Hf3Pt2 (C2/m, no. 12)
functional: DFT-PBEsol
volume: 20 Å³/atom

cubic perovskite yttrium orthoaluminate (Pm-3m, no. 221)
functional: DFT-r2SCAN
volume: 10 Å³/atom
expt.: YAlO3 (P63/mmc): volume = 12.34 Å³/atom (diffraction)

PdTe2 (P-3m1)
functional: PET-OMat-S (machine-learned potential)
volume: 25 Å³/atom
expt.: volume = 23.90 Å³/atom (113 K, diffraction)

BaSF (C2/m, no. 12)
functional: SOGGA
volume: 22 Å³/atom
expt.: volume = 22.68 Å³/atom (293 K, diffraction)

CdIn2SiAsP3 (Cm, no. 8)
functional: r2SCAN+rVV10
volume: 24 Å³/atom

LiAlSi (F-43m, no. 216)
functional: DFT-r2SCAN
volume: 17 Å³/atom
expt.: volume = 17.38 Å³/atom (diffraction)

MgAu2Al (Fm-3m, no. 225)
functional: PET-MAD-S 1.6 (machine-learned potential)
volume: 17 Å³/atom

ZrCo2P2 (P-3m1, no. 164), +1% [11-20] uniaxial strain
functional: DFT-HSE06
volume: 14 Å³/atom

CdPbGe2P4 (I-4)
functional: MS-B86bl
volume: 25 Å³/atom

Cu2ZrP2 (P-3m1, no. 164)
functional: DFT (LDA)
volume: 15 Å³/atom

K4Pd2TeSe3 (Cm, no. 8)
functional: DFT-r2SCAN
volume: 29 Å³/atom

Ta4WCr (P4/mmm)
functional: MS1
volume: 16 Å³/atom

Zr2MoTiSi4 (Pm, no. 6)
functional: MACE-MPA-0 (machine-learned potential)
volume: 16 Å³/atom

calcium orthostannate (Pbam, no. 55), under an applied pressure of 12 GPa
functional: DFT (LDA)
volume: 12 Å³/atom
expt.: Ca2SnO4 (Pbam) at ambient pressure: volume = 13.02 Å³/atom (diffraction)

Mg3HgTe4 (P-43m, no. 215), under an applied pressure of 4 GPa
functional: PET-OMAD-S (machine-learned potential)
volume: 31 Å³/atom

TaAu (P4/mmm, no. 123), (3,3) superlattice
functional: EAM (force field)
remark: doubtful: it relaxed to a cell whose proportions differ from the given one's by over 8%
volume: 18 Å³/atom